Simulation summary

Crystal	Space group	Case	Functional	Remark	Result	measured
InAlNSb	R3m	on the lattice of InGaNSb	vdW-DF-cx	doubtful	mean Fermi velocity 4.142 10⁵ m/s	-
TiGe	P63/mmc	-	LDA	doubtful	mean Fermi velocity 3.318 10⁵ m/s	-
RhCuAl2	P3m1	on the lattice of AgCuAl2	PBE	-	mean Fermi velocity 5.385 10⁵ m/s	-
VTaSi2	P-6m2	-	PBE	-	mean Fermi velocity 2.772 10⁵ m/s	-
Ag3Sb	P-3m1	-	LDA	doubtful	mean Fermi velocity 11.46 10⁵ m/s	-
hcp elemental magnesium	P63/mmc	-	LDA	doubtful	mean Fermi velocity 9.279 10⁵ m/s	-
L12 trinickel silicide	-	-0.8% uniaxial strain along [110]	LDA	-	mean Fermi velocity 1.692 10⁵ m/s	-
cubic rhenium(VI) oxide	Pm-3m	-	r²SCAN	-	mean Fermi velocity 8.933 10⁵ m/s; Drude plasma energy (mean over directions) 5.845 eV; resistivity times mean free path, ρλ (mean over directions) 13.06 10⁻¹⁶ Ω m²	plasma energy 5.5 eV (by Drude analysis of optical data, on a bulk sample)